First-principles data

According to PET-MAD-S 1.6 (machine-learned potential), LiCaBN2 [I-4m2] has a volume of 16.2 Å³/atom. According to DFT-LDA, Ca2SnO4 [Pbam] (at 12 GPa) has a volume of 11.7 Å³/atom. Experimentally, Ca2SnO4 (Pbam) at ambient pressure has a volume of 13.02 Å³/atom (diffraction). According to HSE, ordered Cd0.75Hg0.25SbAs0.5P0.5 [Cm, no. 8] has a volume of 24.6 Å³/atom. At the GGA-PBEsol level, SrSnTeO6 [P312] shows a volume of 14.6 Å³/atom. According to MACE-MPA-0 (machine-learned potential), CoPdB2 [Amm2, no. 38] has a volume of 9.2 Å³/atom. According to GGA-PBEsol, MnPtNi4 [P2/m] has a volume of 11.6 Å³/atom. At the AM05 level, Al8NP7 [P-4m2, no. 115] (under 6 GPa pressure) shows a volume of 18.0 Å³/atom. At the PBEsol+SOC level, ZrPdIn2 [P4/mmm, no. 123] shows a volume of 19.2 Å³/atom.